DFT results

The (100) surface of Cd2SiS4 in I-42m was studied in r2SCAN, where its specific surface energy equals 0.4 J m-2.
Within r2SCAN+rVV10, CdSb2S4 in C2/m is found to have a bulk modulus B_0 of 27 GPa.
B4C in Cm (gap: HSE06, wavelength: 589, thickness: 500) was studied in an independent-particle absorption spectrum (r2SCAN, shifted to HSE06's gap), where its calculated absorption onset relative to the band gap equals 0.69 eV, its optical constant n at 589 nm equals 2.66 and its birefringence (λ = 589 nm) equals 0.056. When B4C (trigonal, R-3m) is measured, the refractive index is 3.231 (at 589 nm).
Mg4CdTe5 in P3m1 was studied in HSE06, where its calculated band-gap energy equals 2.4 eV.
Zr4Ga3Ge in Pmma was studied in r2SCAN, where its formation energy per atom equals -0.8 eV atom⁻¹.
Within the study of doping limits (r2SCAN, against HSE06's band edges), AgIn3As2Te2 in P-4m2 is found to have an n-type doping limit below the conduction band minimum of -0.42 eV.
Within r2SCAN, a dilute Sb solute in CoGaGe2 in Cmcm is found to have an enthalpy of solution of Sb of 0.86 eV, a ΔH_sol(Sb) at saturation of 1.13 eV, a Sb solute misfit volume ΔV of 10.3 Å3 and an excess of the dissolution enthalpy at saturation over its element-referenced value of 0.27 eV.
Pr3TaO4Cl6 in P63/m was studied in r2SCAN+rVV10 (remark: 4f moments left out), where its magnetic moment equals 0.0 μB per atom.
Within r2SCAN, DyGa2 in P6/mmm is found to have a volume of 21 Å³/atom. Experimentally, it has a volume of 20.70 Å³/atom (diffraction).
Within r2SCAN, Ca3V5O12 in Ia-3d is found to have a volumetric mass density of 3.95 g/cc, an E_compound − E_competing phases of -10 meV/atom and an energy of cohesion of 6.13 eV atom⁻¹.
The (103) surface of SrMg6In2 in P4/mmm was studied in r2SCAN, where its specific surface energy equals 0.7 J m-2.
Within the study of a defect (r2SCAN, against HSE06's band edges), interstitial F (F_i) in Ca3Ga2Ge3O12 garnet is found to have a defect formation energy E_f (E_F at midgap, most favorable chemical potentials) of 3.07 eV and an E_f(F_i) at E_F = E_VBM + E_g/2 with μ_F at its elemental value of -0.08 eV.
The (101) surface of LaCu5Sn in Pnma was studied in r2SCAN, where its work function φ equals 4.2 eV.
BiCuTe2 in Pnma was studied in HSE06 with spin-orbit coupling, where its calculated band-gap energy equals 0.4 eV.
BaBi2O4 in C2/m was studied in HSE06, where its calculated smallest direct band-gap energy E_g,dir equals 3.74 eV.
A neutral Pt-site vacancy (VPt) in Ba3Pt2Zn in Pnma was studied in r2SCAN, where its change in net spin moment caused by a single vacancy equals 0.00 Bohr magnetons.
The (010) surface of Ti5Sn3 in Pnma was studied in r2SCAN+rVV10, where its specific surface energy equals 1.8 J m-2.
Mg4ZrN4 in P-1 (anion: N) was studied in r2SCAN, where its energy change on hydrolysis to give NH3 equals -2.74 eV per H₂O.
Within HSE06, Tl2AsF5 in Cm is found to have a calculated band-gap energy of 4.7 eV.
Within HSEsol, Al35MoN36 in Cm is found to have a calculated band-gap energy of 1.1 eV.
Within the study of adsorption in the RPA (on RPBE's orbitals and r2SCAN+rVV10's structures), the (001) surface of Cu2MgSnTe4 in I-42m (sites: 1) is found to have an E_ads^RPA(CO) of -0.30 eV.
Within r2SCAN+rVV10, Y5SbTe4 in I4/m is found to have a bulk modulus B_0 of 68 GPa.
LiHg3 in P63/mmc was studied in PBEsol, where its shear elastic modulus equals 13 GPa and its E-modulus equals 35 GPa.
CuZn2InS4 in Pmn21 was studied in r2SCAN, where its electronic part of the relative permittivity at the r²SCAN level equals 6.46.
Within r2SCAN, a neutral O-site vacancy (VO) in Ti2NbO6 in P-31m is found to have a change in net spin moment caused by a single vacancy of 2.24 Bohr magnetons.
calcium metavanadate in C2/m (ion: Cu, by: interstitial, directions: 1) was studied in r2SCAN (on a learned potential's structures, which DFT didn't relax again where its forces were small, with any size correction from that potential's own relaxations) (remark: here with no correction for the supercell's size), where its copper interstitial migration energy along the most favorable pathway equals 0.34 eV.
RbCaSb in P4/nmm was studied in QSGW with the vertex, where its QP energy gap at the vertex-corrected QSGW level equals 2.83 eV and its vertex-corrected QSGW direct band gap equals 2.96 eV.
The (010) surface of NiGeSb in Pbca was studied in RPBE, where its RPBE ΔE_ads(*H) equals 0.30 eV.
Within HSE06, Cd5TeS4 in I-4m2 is found to have a p-type Fermi surface complexity factor calculated with the HSE06 hybrid functional of 2.0, a smallest principal hole effective mass (HSE06) of 0.39 m0, a minimum vertical separation between the two highest valence bands near the VBM (HSE06) of 0.34 eV, an assured N_v*K* for holes (HSE06) of 1.9 and an assured valence-band density of states effective mass at the HSE06 level of 0.90 m0.
Ba6Sc2Ga4O15 in Cc was studied in a fit to the RPA's screening (on r2SCAN's bands), where its range-separation parameter μ equals 1.37 Å⁻¹.
Within HSE06, CuP10 in P-1 is found to have a calculated band-gap energy of 1.7 eV.
La2Pt3Si in Pmm2 was studied in r2SCAN, where its magnetic moment equals 0.0 μB per atom.